Calculated properties

DFT-PBEsol run on Sc3GaN4 (R-3m), on the lattice of Sc3InN4 finished: static dielectric constant = 75.6
PBE+D3(BJ) run on bulk Janus 3R-MoSSe, (0001) in-plane biaxial strain of +1% finished: static dielectric constant = 14.6
DFT-PBE run on SnGe3O8 (Cmmm), under uniaxial strain of -3% in the [001] direction (remark: doubtful) finished: static dielectric constant = 17.6
DFT (r2SCAN) run on vacancy-ordered double perovskite Rb2SnCl6 (Fm-3m), +3% uniaxial strain along [110] finished: static dielectric constant = 6.7
DFT-PBEsol run on Mg3PCl3 (Pm-3m) finished: static dielectric constant = 14.3
DFT-PBE run on spinel cadmium thioaluminate finished: static dielectric constant = 11.6
DFT-PBEsol run on GeCS4 (I-4), lattice parameters set to GeSiS4 values finished: static dielectric constant = 8.8
DFT-PBEsol run on VCoSi (F-43m), (001) in-plane biaxial strain of +3% (remark: doubtful) finished: static dielectric constant = 45.4
DFT-PBEsol run on lithium indium oxide (I4_1/amd), (100) in-plane biaxial strain of +3.6% finished: static dielectric constant = 35.9
DFT-PBEsol run on Mg7ZnS8 (Cmmm) finished: static dielectric constant = 18.6
DFT-PBEsol run on HfSnO4 (Cmmm), (001) in-plane biaxial strain of -1.5% finished: static dielectric constant = 16.9
DFT-PBE run on 3C-silicon carbide, shear strain of +1.5% between the [001] and [110] directions finished: static dielectric constant = 10.3 [measured: unstrained SiC (F-43m): static permittivity 9.72]